formula	space group	system	method	result	expt.
BN	P63/mmc	-0.5% biaxial strain in the (0001) plane	non-SCC DFTB+LJ (tight binding)	electron band mass 0.59 mₑ	-
In	Fm-3m	-	PET-OMAD-S (machine-learned potential)	volume per atom 26 Å³ per atom	In (I4/mmm): volume = 25.49 Å³/atom (diffraction)